Calculated properties

Within HSE, GeO16Sn3W4 (space group R3, No. 146) is found to have a calculated direct band gap of 4.93 eV, a D_calc of 5.32 g cm⁻³ and an E_hull (compound itself excluded from the hull) of 23 meV per atom.

Within HSE, AgAlMgTe3 (space group C2221, No. 20) is found to have a calculated direct band gap of 2.42 eV.

Within HSE, Au2O6Zn3 (space group Cccm, No. 66) is found to have a calculated direct band gap of 2.65 eV and a calculated fundamental gap including spin–orbit effects of 2.64 eV.

Within HSE, AlCoH2O4 (space group Pm, No. 6) is found to have a calculated direct band gap of 4.51 eV.

Within HSE, BiAlTe3 (space group P21/m) is found to have a calculated direct band gap of 1.09 eV and a calculated fundamental gap including spin–orbit effects of 0.44 eV.

Within HSE, Ba3HgNb2O9 (space group P-3m1, No. 164) is found to have a calculated direct band gap of 4.35 eV and a calculated fundamental gap including spin–orbit effects of 4.08 eV.

Ge3O24Se8Sn (space group R-3, No. 148) was studied in HSE, where its calculated direct band gap equals 5.16 eV and its calculated fundamental gap including spin–orbit effects equals 5.07 eV.

Within HSE, AgIn3As2Te2 (space group P-4m2) is found to have a calculated direct band gap of 0.42 eV and a calculated fundamental gap including spin–orbit effects of 0.25 eV.

ilmenite AgO3Sb (space group R-3, No. 148) was studied in r²SCAN, where its calculated direct band gap equals 0.66 eV. Experiment gives AgO3Sb (Fd-3m) a band gap of 2.3 eV (powder, spectroscopic ellipsometry).

Within HSE, AgCsTe (space group R-3, No. 148) is found to have a calculated direct band gap of 2.10 eV and a calculated fundamental gap including spin–orbit effects of 1.89 eV.

Within HSE, N3TaZr (space group Pnma, No. 62) is found to have a calculated direct band gap of 0.47 eV, a calculated fundamental gap including spin–orbit effects of 0.49 eV, a D_calc of 9.84 g cm⁻³ and an E_hull (compound itself excluded from the hull) of 57 meV per atom.

GaLiMgSe4Sr (space group I-4, No. 82) was studied in HSE, where its calculated direct band gap equals 3.41 eV.

Within HSE, Ba3IrO6 (space group P21/c, No. 14) is found to have a calculated direct band gap of 2.06 eV.

O2TeY2 (space group I4/mmm, No. 139) was studied in HSE, where its calculated direct band gap equals 3.06 eV.

Within HSEsol, GeSiO4 (space group C2/c) is found to have a calculated direct band gap of 6.46 eV, a calculated fundamental gap including spin–orbit effects of 6.27 eV, a D_calc of 3.77 g cm⁻³ and an E_hull (compound itself excluded from the hull) of 68 meV per atom.

O4Rb3V (space group Pnma, No. 62) was studied in HSE, where its calculated direct band gap equals 5.50 eV and its calculated fundamental gap including spin–orbit effects equals 5.50 eV.